{"compound": "Ta2LiNaO6", "space_group": "R3, no. 146", "method": "PBE0", "theoretical band gap [eV]": 5.84}
{"compound": "CdHgTe2", "system": "(11-20) film, about 9 Å thick ({110} on the underlying cubic axes), with Se for the outermost Te", "method": "LAK", "theoretical band gap [eV]": 1.06}
{"compound": "La2ScAlO6", "space_group": "Cm", "method": "MS2", "theoretical band gap [eV]": 3.35}
{"compound": "SnSSe", "space_group": "P-3m1, no. 164", "system": "atomically thin sheet, 3 layers", "method": "PBE0@PBE", "theoretical band gap [eV]": 2.22, "expt.": "SnSSe (alloy, P-3m1): band gap = 1.59 eV (nanostructure, diffuse reflectance)"}
{"compound": "GaAu", "space_group": "Pnma, no. 62", "system": "(100) face, 6.2 Å film", "method": "r²SCAN", "theoretical band gap [eV]": 0.00, "expt.": "bulk GaAu (B31, Pnma): band gap = 0 eV (a metal, no gap)"}
{"compound": "Sc2InN3", "space_group": "P-3m1", "method": "DFT-LDA", "theoretical band gap [eV]": 0.92}
{"compound": "ZnMg2S3", "space_group": "P-3m1, no. 164", "system": "(11-20) face, 9.1 Å film", "method": "GGA-PBEsol", "theoretical band gap [eV]": 0.98}
{"compound": "PtPdNi2", "space_group": "Pmmm", "method": "GGA-PBE", "theoretical band gap [eV]": 0.00}
{"compound": "CdSb", "space_group": "Pbca", "system": "(010) surface, 4.1 Å film", "method": "PBE+D3(BJ)", "theoretical band gap [eV]": 1.07, "expt.": "bulk CdSb (Pbca): band gap = 0.45 eV (298 K)"}
{"compound": "NbSiC2", "space_group": "R3m, no. 160", "system": "(11-20) face, 9.6 Å film", "method": "GGA-PBE", "theoretical band gap [eV]": 0.00}
{"compound": "CuSrBaO2Br", "space_group": "R3m, no. 160", "system": "(11-20) face, 8.2 Å film", "method": "HSE", "theoretical band gap [eV]": 2.88}
{"compound": "RbLuOS", "space_group": "R3m", "system": "(11-20) surface, 3.7 Å film", "method": "HSE06@PBE", "theoretical band gap [eV]": 3.82}
{"compound": "scheelite-type WPbO4", "system": "(001) face, 11.9 Å film", "method": "PBE0@PBE", "theoretical band gap [eV]": 5.07, "expt.": "bulk WPbO4 (I41/a): band gap = 4.7 eV (thermoluminescence and photocurrent)"}
{"compound": "zinc-blende ZnS", "space_group": "F-43m", "system": "(110) surface, 7.6 Å film", "method": "rev-vdW-DF2", "theoretical band gap [eV]": 2.35, "expt.": "bulk ZnS (zincblende, F-43m): band gap = 3.66 eV (300 K, direct)"}
{"compound": "LiNbS3", "space_group": "R3c", "system": "(11-20) surface, 9.5 Å film", "method": "HSE06@PBE", "theoretical band gap [eV]": 2.34}
{"compound": "Co2Ta3Nb3S12", "space_group": "P321", "method": "GGA-PBEsol", "theoretical band gap [eV]": 0.00}
{"compound": "SnCs2I6 double perovskite", "method": "HSE03", "theoretical band gap [eV]": 0.54}
{"compound": "bcc Nb", "system": "(001) face, 14.7 Å film", "method": "GGA-PBE", "theoretical band gap [eV]": 0.00, "expt.": "bulk Nb (Im-3m): band gap = 0 eV (a metal, no gap)"}
{"compound": "Li2RbI3", "space_group": "Immm, no. 71", "method": "HSE06@PBE", "theoretical band gap [eV]": 4.44}
{"compound": "wurtzite CuCl", "space_group": "P6_3mc, no. 186", "method": "HSE", "theoretical band gap [eV]": 2.38, "expt.": "CuCl (F-43m): band gap = 3.4 eV"}
{"compound": "wurtzite GaN", "method": "HSE06@PBE", "theoretical band gap [eV]": 3.20, "expt.": "band gap = 3.39 eV (300 K)"}
{"compound": "hexagonal CdSe", "system": "(11-20) face, 4.3 Å film", "method": "DFT-LDA", "theoretical band gap [eV]": 2.03, "expt.": "bulk CdSe (hexagonal, P63mc): band gap = 1.7 eV"}
{"compound": "ZnCd2Te3", "space_group": "P3m1, no. 156", "system": "(11-20) face, 4.6 Å film", "method": "rev-vdW-DF2", "theoretical band gap [eV]": 1.89}
{"compound": "V8NbTaHf2", "space_group": "R3m, no. 160", "method": "GGA-PBE", "theoretical band gap [eV]": 0.00}